DFT results

Calculations on Sc2GaAlN4 (space group P4/mmm) (-1.2% biaxial strain parallel to (001)) with r2SCAN yield a volume per atom of 10 Å^3/atom. With LDA, we obtain for MgCd2Se2Te (space group Imm2) a volume per atom of 29 Å^3/atom. With PBEsol+D3(BJ), we obtain for CuGeSb (space group P2_13) a volume per atom of 18 Å^3/atom. Calculations on thortveitite-type Sc2Si2O7 (+2.4% biaxial strain parallel to (001)) with SevenNet-l3i5 (machine-learned potential) yield a volume per atom of 12 Å^3/atom. In the lab, unstrained Sc2Si2O7 (C2/m) shows a volume of 11.47 Å³/atom (diffraction). Calculations on Sc9Ni2Pd (space group Immm) with HSE06 yield a volume per atom of 21 Å^3/atom. With LDA, we obtain for MgLaNi2P2 (space group P-3m1) (-0.5% biaxial strain parallel to (11-20)) a volume per atom of 15 Å^3/atom. Calculations on Zr4CSb2P (space group P-3m1) with rVV10 yield a volume per atom of 20 Å^3/atom. With MACE-MPA-0 (machine-learned potential), we obtain for AgInSb (space group P4/nmm) a volume per atom of 26 Å^3/atom. Calculations on Ca2CuO3 (space group Immm) (-2% biaxial strain parallel to (100)) with PBEsol yield a volume per atom of 12 Å^3/atom. In the lab, unstrained Ca2CuO3 (Immm) shows a volume of 12.56 Å³/atom (diffraction). With SevenNet-l3i5 (machine-learned potential), we obtain for La2BiO2 (space group I4/mmm) (-1.6% biaxial strain in the (001) plane) a volume per atom of 24 Å^3/atom. With WC, we obtain for NaNbS2 (space group P6_3/mmc) a volume per atom of 18 Å^3/atom. Measurements on it find a volume of 17.81 Å³/atom (diffraction). With HSE06, we obtain for Sn2Si3 (space group Imm2) (under 3 GPa pressure) a volume per atom of 24 Å^3/atom. With PET-OMat-S (machine-learned potential), we obtain for RhCd (space group P2_13) a volume per atom of 18 Å^3/atom. Calculations on Ti3NbAl4 (space group C2/m) with PBEsol yield a volume per atom of 16 Å^3/atom. With r2SCAN, we obtain for PbPtS3Se (space group C2/m) a volume per atom of 25 Å^3/atom. With r²SCAN+D3(BJ), we obtain for Pt5S3Se5Te2 (space group P3m1) a volume per atom of 21 Å^3/atom.